Q: What does PW91 give for the (0 0 1) face of orthorhombic PtSi (#62) (film thickness 6.0 Å)?
A: The E_surf is 1.51 J/m².

Q: What does DFT-PBEsol give for the (10-10) face of hcp Zn (#194) (film thickness 9.0 Å)?
A: The ⟨d_NN⟩ is 2.586 Å, the vertical distance between the film's topmost and bottommost nuclei is 6.993 Å and the shortest interatomic contact is 2.586 Å.

Task: estimate the DFT-PBEsol result for Co2ZnSn (P4/mmm).
Answer: unit-cell parameter a 3.023 Å, cell parameter along the c axis 5.668 Å, theoretical density 9.682 g cm⁻³, ⟨d_NN⟩ 2.548 Å and shortest interatomic contact 2.530 Å

Q: What does vdW-DF-C09 give for the (1 1 0) face of Co1 Ge1 Pt1 Si1 (#99) (film thickness 4.6 Å)?
A: The density of states within about 0.2 eV of the Fermi energy is 0.835 states/eV per atom.

Q: What does DFT-r2SCAN give for the (001) surface of TiMo2 (Fmmm) (19.7 Å film)?
A: The density of states within about 0.2 eV of the Fermi energy is 0.963 states/eV per atom.

Task: estimate the MACE-MPA-0 (machine-learned potential) result for the point defect W_Mo in gamma-MoC (site fraction 1/18).
Answer: substitution energy E_sub -0.07 eV

Q: What does DFT-r2SCAN give for an isolated sheet of Mo1 Se4 W1 (#12) (2L)?
A: The calculated smallest direct gap is 1.453 eV.
As measured, bulk Mo1 Se4 W1 (alloy, P63/mmc) has a smallest direct gap of 1.56 eV (optical absorption at room temperature).

Task: estimate the rev-vdW-DF2 result for an isolated sheet of Cl2 Cr1 O2 V1 (#25) (number of layers: 1).
Answer: net magnetic moment μ 0.83 μB per atom